Computed values

formula; symmetry; case; theory; remark; result; measured
NaNbO(SeO3)2; Cmc21; -; r2SCAN+rVV10; -; E_f -1.73 eV atom⁻¹; -
NbRh3; Pm-3m; (111) surface; DFT (PBE); -; work function φ 4.91 eV; -
Mn1 Nb1 O6 Sr2; #87; -; r2SCAN meta-GGA; -; cell volume per atom 12.5 A^3/atom; -
C49-titanium disilicide; -; -; DFT (PBE); -; "ρ 4.01 g cm⁻³; energy relative to competing phases -50 meV atom⁻¹; cohesive energy (E_coh) 5.36 eV atom⁻¹; density of states at the Fermi level 0.26 per eV per atom"; density = 3.9 g/cm³ (C49)
Al2AsSb on Ge3Sn at −1.2% strain, cation first; -; -; DFT (PBEsol); -; absolute strain in the barrier layer 1.62 %; -
La1 Mg2 Pd1 Si1; #139; -; r2SCAN meta-GGA; -; magnetization M 0.06 Bohr magnetons per atom; -
Li2 Mg1 Si1; #216; spin-paired calculation; r2SCAN meta-GGA; -; "ρ 1.72 g cm⁻³; cohesive energy (E_coh) 2.65 eV atom⁻¹"; -
Sb1 Sc1 Th1; #139; -; r2SCAN+rVV10; -; magnetization M 0.00 Bohr magnetons per atom; -
Li1 Te2 Y1; #122; -; r2SCAN+rVV10; -; E_f -1.28 eV atom⁻¹; -
AlN: AlN with 1 B, 1 Sc and 1 H added, and 2 Al removed, in charge state −1, structure 922f94; -; -; our DFT code (PBEsol); -; E − E_initial -1.52 eV; -
HF/HCOOH at 250 °C and 3000 Pa; -; -; B3LYP-D3(BJ) saddle energies with OrbMol vibrations in Eyring rates; the pressure is the additive's, beside 1,000 Pa of HF; "helper-mediated fraction of the overall rate on nitride 0.95; decimal logarithm of the rate of nitride etching in nm per minute -1.61; log₁₀ S (selectivity for nitride) 4.06"; -
AcGaGe; P63/mmc; -; r2SCAN meta-GGA; -; cell volume per atom 25.4 A^3/atom; -
Ca2 Pb1 Pt1; #123; -; r2SCAN meta-GGA; -; calculated band-gap energy 0.00 eV; -
aluminium antimonide; #216; (110) face; r2SCAN+rVV10; -; "semilocal ionization energy 5.06 eV; electron affinity χ from a semilocal functional 3.63 eV"; ionisation energy = 5.22 eV ((110) face), electron affinity = 3.6 eV (single crystal, (110) face, 300 K)
ilmenite-type ZnGeO3; R-3; -; r2SCAN meta-GGA; -; E_f -1.76 eV atom⁻¹; -
Ca2AuSi; Amm2; -; r2SCAN meta-GGA; -; cell volume per atom 25.4 A^3/atom; -
CsCo2P2; I4/mmm; no spin; DFT (PBE); -; E_f -0.59 eV atom⁻¹; -
Cu1 Nd1 Ni1 Si2; #119; -; r2SCAN meta-GGA; -; "ρ 6.72 g cm⁻³; energy relative to competing phases 7 meV atom⁻¹; density of states at the Fermi level 0.38 per eV per atom"; -
10^16.65 cm⁻³ Mg-doped GaN from growth at 1050 °C and anion share 0; -; -; VASP (PBEsol); -; "electronic chemical potential μ_e at T = 300 K 0.272 eV; acceptor ionisation energy 0.218 eV"; -
Mg2RhTaO6; R3; -; r2SCAN meta-GGA; -; magnetization M 0.00 Bohr magnetons per atom; -
Ca3 F4 H2; #164; -; r2SCAN+rVV10; -; cell volume per atom 13.2 A^3/atom; -
AlSbO4; P2/c; (11-1) surface; r2SCAN+rVV10; -; γ_surf 1.66 J/m^2; -
Pb1 Rh2 Zr2; #127; (110) face; RPBE; -; E_ad of N using RPBE -1.25 eV; -
H in the Mo matrix with 10 ppm Sc solute at +0.8 GPa and a temperature of 250 °C; -; -; PBE with harmonic transition-state theory and trapping; positive pressure is hydrostatic tension; "decimal logarithm of the apparent diffusion coefficient in square metres per second -8.219; log₁₀[Φ/(mol m⁻¹ s⁻¹ Pa^(−1/2))] -14.27"; -